Computed values

Crystal  Symmetry  Case  Functional  Remark  Calculated electronic band gap [eV]  measured
YGeS (100) surface  No. 139  7.5 Å thick  r²SCAN  -  0.0  -
Ga2AlAsTe3 (010) surface  No. 8  10.2 Å thick  HSE06  -  1.3  -
FeCo2Ga (110) surface  No. 225  4.0 Å thick  HSE06  -  0.0  bulk FeCo2Ga (Fm-3m): band gap = 0 eV (metallic, no gap)
MnNiSn  F-43m  (110) surface, 6.1 Å film  HSE06  -  0.0  -
Ba2PtSi (11-20) surface  No. 160  6.5 Å thick  r²SCAN  -  0.0  -
La2Au6Al  No. 164  -  HSE12  -  0.0  -
BaLaSi2 (100) surface  No. 63  9.1 Å thick  HSE06  -  0.0  -
HfWN (11-20) surface  No. 156  7.8 Å thick  HSE12s+SOC  -  0.0  -
Pt2Pd2Sn  -  (100) film, about 9 Å thick ({100} on the underlying tetragonal axes), with Cu for the outermost Pd  vdW-DF-C09  -  0.0  -
HfZr2S6  No. 162  -  HSEsol  -  1.8  -
La3Zn2Sn2 (100) surface  No. 71  8.9 Å thick  HSE06  -  0.0  -
BaSrCdAs2 (100) surface  No. 36  9.0 Å thick  HSEsol  -  1.1  -
Rh4NiZn  C2/m  (010) surface, 7.9 Å film  r²SCAN  -  0.0  -
ScCuOS (100) surface  No. 129  7.2 Å thick  r²SCAN  doubtful: the cells may differ in a second way, such as a distortion that only some of them made, so their differences needn't come from the stated change  1.8  -
Y2OsNiSi2Ge2  No. 6  -  HSEsol  -  0.0  -
Hg4Se3S  Pm  -  HSE06+D3(BJ)  -  1.9  -
TiCo3 (100) surface  No. 139  7.1 Å thick  TASK  doubtful  0.0  -
SrRh2Bi2  No. 11  -  WC  -  0.0  -
Rb4Al3InBi4H4  P3m1  -  GW (G0W0@r2SCAN)  -  1.1  -
NaNiO2  No. 59  -  HSE12  -  0.0  -
CoSI  No. 12  2D form, 2 monolayers  GW (G0W0@PBEsol)  -  0.9  -
V4Rh5 (110) surface  No. 139  11.3 Å thick  r²SCAN  -  0.0  -
RuPtP  -  (110) film, about 8 Å thick, with Ir for the outermost Pt  HSE06  -  0.0  -
Sr2ZnNAs  No. 11  -  HSE06  -  1.5  -